First-principles data

Q: What does LDA give for atokite (SnPd3)?
A: The cell volume per atom is 15 Å³/atom.
As measured, it has a volume of 15.71 Å³/atom (diffraction).

Q: What does PW91 give for ZrSiC2 (P3m1, trigonal) (uniaxially strained by +2.4% along [11-20], zero transverse strain) (remark: doubtful)?
A: The m_e* is 0.29 m_e.

Q: What does PET-OMAD-S (machine-learned potential) give for inverse perovskite InTi3N?
A: The bulk modulus B_0 is 147 GPa.

Task: estimate the PBEsol result for AlBP2 (R3m, rhombohedral) (-1.5% (11-20) biaxial strain, out-of-plane dimension fixed).
Answer: E_strain 7.085 meV/atom and average in-plane stress (tensile positive) -4.689 GPa

Q: What does PET-OMAD-S (machine-learned potential) give for AgLaSb2 (P4/nmm, tetragonal)?
A: The second-order elastic constant C44 is 25.43 GPa, the Poisson's ratio (Voigt–Reuss–Hill average) is 0.311, the polycrystalline longitudinal elastic wave velocity v_l is 3.620 km/s, the isotropic aggregate V_S is 1.896 km/s and the elastic Debye temperature θ_D is 214.6 K.
When AgLaSb2 (P4/nmm) is measured, the Debye temperature is 260 K (layered tetragonal Sb-square-net structure, single crystal, calorimetric, relaxation calorimetry).

Task: estimate the PBE result for ZrHfN2 (P-6m2, hexagonal).
Answer: bulk modulus B_0 253 GPa

Q: What does MACE-MPA-0 (machine-learned potential) give for vacancy-ordered double perovskite rubidium hexachlorostannate(IV)?
A: The enthalpy of formation is -1.6 eV/atom.
Experiment gives Rb2SnCl6 (Fm-3m) a formation enthalpy of -1529 kJ/mol (single crystal, 298 K).

Task: estimate the PBEsol result for ScTi2N (P6_3/mmc, hexagonal).
Answer: cell volume per atom 15 Å³/atom

Q: What does HSE06@PBE give for AlGaInP3 (P3m1, trigonal) (uniaxially strained by +2.4% along [0001], zero transverse strain)?
A: The theoretical E_g is 1.8 eV.

Q: What does GLLB-SC give for zinc blende cadmium(II) selenide (at p = 3 GPa)?
A: The theoretical E_g is 1.6 eV.
Measurements on CdSe (zincblende, F-43m) at ambient pressure find a band gap of 1.67 eV.

Task: estimate the PBEsol result for AlB2-type ZrB2 (P6/mmm).
Answer: DOS within ~0.2 eV of E_F 0.104 states/eV per atom, Drude plasma energy ħω_p averaged over directions 4.458 eV, intraband plasma frequency ω_p (E ∥ ab) 4.530 eV, ħω_p,c 4.312 eV, ρ_0λ averaged over transport directions 22.76 10⁻¹⁶ Ω m² and bulk resistivity × MFP, basal plane 22.04 10⁻¹⁶ Ω m²

Q: What does LDA give for ScAlN2 (R-3m) (+0.8% biaxial strain in the (0001) plane)?
A: The m_e* is 0.36 m_e.

Task: estimate the PBE+D3 result for B3 aluminium arsenide.
Answer: m_e* 0.33 m_e
When it is measured, the electron mass is 0.71 m_e (density-of-states, X minimum).

Q: What does PET-OMAD-S (machine-learned potential) give for SrCd2Sb2 (P-3m1)?
A: The enthalpy of formation is -0.5 eV/atom.

Q: What does PET-OMat-S (machine-learned potential) give for WGeSi (Fdd2, orthorhombic) (remark: without LO-TO splitting)?
A: The highest phonon wavenumber at q = 0 (without LO–TO splitting) is 341 1/cm.

Task: estimate the PBEsol result for PtRhCu2 (P4mm, tetragonal).
Answer: density ρ 13.70 g/cc, nearest-neighbor distance averaged over all atoms 2.547 Å, lattice parameter along the a axis 2.693 Å, c 7.100 Å and average of the 12 shortest interatomic distances from the Cu site 2.596 Å